Computed values

When cubic Y2O3 in No. 206 (temperature: 300, grain: 20) is calculated with r2SCAN, the lattice thermal conductivity along [001] at 300 K obtained by solving the BTE with r2SCAN force constants is 13.29 W/(m K). When it is measured, the thermal conductivity is 12.8 W/(m K) (295 K).